## YNbO4 [P21]
GW (G₀W₀@PBE) results
calculated band gap: 4.0 eV
measured: YNbO4 (C2/c): optical gap = 4.4 eV (at an unstated temperature, from Tauc plots of transmittance, on a single crystal)

## CoNiF4(010) slab [Cmmm], film thickness 13.3 Å
GGA-PBE results
remark: doubtful: the gap is so narrow that the bands may be crossed or inverted
calculated band gap: 0.1 eV

## LuHf2Zr [P-6m2]
LAK results
calculated band gap: 0.0 eV

## K2NiF4-type barium orthoplumbate(001) slab, film thickness 13.4 Å
HSE06@PBE results
calculated band gap: 2.6 eV
measured: bulk Ba2PbO4 (tetragonal, I4/mmm): band gap = 1.7 eV (powder)

## Si [C2/m]
HSE06@PBE results
calculated band gap: 0.8 eV
measured: Si (cubic, Fd-3m): band gap = 1.11 eV

## SbScSeTe2 [R3m], ultrathin sheet, 2L
PBE+D3(BJ) results
calculated band gap: 0.0 eV

## ordered AlP0.4As0.6(100) slab [I-4m2], film thickness 4.0 Å
r2SCAN+rVV10 results
calculated band gap: 2.3 eV

## monoclinic gallium monotelluride, ultrathin sheet, 1-layer
PBE+D3(BJ) results
calculated band gap: 1.4 eV
measured: GaTe (C2/m): band gap = 1.67 eV (nanostructure, 4 layers, room-temperature photoluminescence peak)

## ordered Ge0.25Si0.75(001) slab [P2/m], d_slab = 20.1 Å, hydrogen termination
PBE0@PBE results
calculated band gap: 1.8 eV

## Ti4PdPt3Sn4 [P-43m]
PBE0 results
calculated band gap: 1.8 eV

## InGaSSe [Cm]
rev-vdW-DF2 results
calculated band gap: 0.6 eV

## HfGeSiN4 [I212121]
PBEsol0 results
calculated band gap: 4.6 eV

## BiSbSeTe2 [R3m]
HSE06@PBE results
remark: doubtful: the gap is so narrow that the bands may be crossed or inverted
calculated band gap: 0.0 eV

## InGa2N3(100) slab [Cmc21], film thickness 5.0 Å
HSE06@PBE results
calculated band gap: 2.2 eV

## ZB indium monophosphide
GW (G₀W₀@PBE) results
calculated band gap: 0.8 eV
measured: band gap = 1.34 eV (cubic, 293 K)

## TiSn2S3Se3, ultrathin sheet
HSE results
remark: doubtful: the step to a band edge, which was taken from another method's bands, may not hold here
calculated band gap: 0.7 eV

## MgSiO3 [C2/m], (100) surface, 12.6 Å film
GGA-PBE results
calculated band gap: 4.5 eV
measured: bulk MgSiO3 (enstatite, Pbca): band gap = 8.8 eV (300 K, normal-incidence specular reflectance)

## ordered Ge0.4Si0.6 [C2/m]
HSE06@PBE results
calculated band gap: 1.1 eV

## HfZrCSi [Pmc21]
r2SCAN+D3(BJ) results
calculated band gap: 0.0 eV

## boron nitride [F-43m]
HSE results
calculated band gap: 5.8 eV
measured: band gap = 6.4 eV (zincblende, 300 K, indirect)

## orthorhombic platinum monosilicide(001) slab, film thickness 11.8 Å
BLYP results
calculated band gap: 0.0 eV
measured: bulk PtSi (B31, Pnma): band gap = 0 eV (a metal, no gap)

## ZrSiC2(11-20) slab [P63mc], film thickness 6.7 Å
HSE06@PBE results
calculated band gap: 1.6 eV

## TaWSi4 [Cmmm]
vdW-DF-C09 results
calculated band gap: 0.0 eV

## Bi2TeSSe [Pm]
HSE06@PBE results
calculated band gap: 0.7 eV

## HfZrO4 [I-4m2], (100) surface, 6.0 Å film
HSE06@PBE results
calculated band gap: 5.6 eV

## CdBe4S3Se2 [R3m], (11-20) surface, 5.4 Å film
r²SCAN results
calculated band gap: 2.9 eV

## LaY2(11-20) slab [P-6m2], film thickness 3.6 Å
GGA-PBEsol results
calculated band gap: 0.0 eV

## Fe2RhCo [Fm-3m]
GGA-PBEsol results
calculated band gap: 0.0 eV

## ordered CdS0.5Se0.5(11-20) slab [P3m1], film thickness 6.4 Å
HSEsol results
calculated band gap: 2.7 eV

## Al4P2NAs [Pm]
HSE03 results
calculated band gap: 0.0 eV

## Al3BN4, sheet
HSE06@PBE results
calculated band gap: 4.2 eV

## 3C-carborundum(110) slab, d_slab = 4.6 Å, hydrogen termination
HSE results
calculated band gap: 3.8 eV
measured: bulk SiC (3C, F-43m): band gap = 2.36 eV (298 K)